Simulation summary

At the PBEsol level, alpha-Ti [P63/mmc] shows a crystallographic density Dx of 4.780 g/cm³, an average nearest-neighbour interatomic distance of 2.838 Å, a cell parameter a of 2.893 Å, a unit-cell parameter c of 4.588 Å and a mean bond length at the Ti site for 12-fold coordination of 2.865 Å. As measured, it has a density of 4.5 g/cm³ (298 K) and a = 2.951, c = 4.683 Å (polycrystal, X-ray diffraction).